DFT results

MoN2W in P3m1, +0.5% biaxial strain parallel to (0001) by PET-MAD-S 1.6 (machine-learned potential) → cell volume per atom 10.1 Å^3/atom
alpha-Al2O3 in R-3c by vdW-DF → cell volume per atom 9.0 Å^3/atom; vs expt.: volume 8.50 Å³/atom (diffraction)
cubic PMW by r²SCAN → cell volume per atom 12.7 Å^3/atom; vs expt.: Pb2MgWO6 (Pnma): volume 12.90 Å³/atom (diffraction)
O8Si3Zr in R3m by LDA → cell volume per atom 19.7 Å^3/atom
SiCoGe in P-62m by GGA-PBEsol → cell volume per atom 13.3 Å^3/atom
Ca2O6SnTi in P4/mmm by GGA-PBEsol → cell volume per atom 12.2 Å^3/atom
InGa6AlN8 in P-42m, -2.4% biaxial strain in the (001) plane by MACE-MPA-0+D3(BJ) (machine-learned potential) → cell volume per atom 11.5 Å^3/atom
hexagonal cadmium(II) telluride in P63mc by GGA-PBEsol → cell volume per atom 33.9 Å^3/atom; vs expt.: CdTe (F-43m): volume 34.01 Å³/atom (diffraction)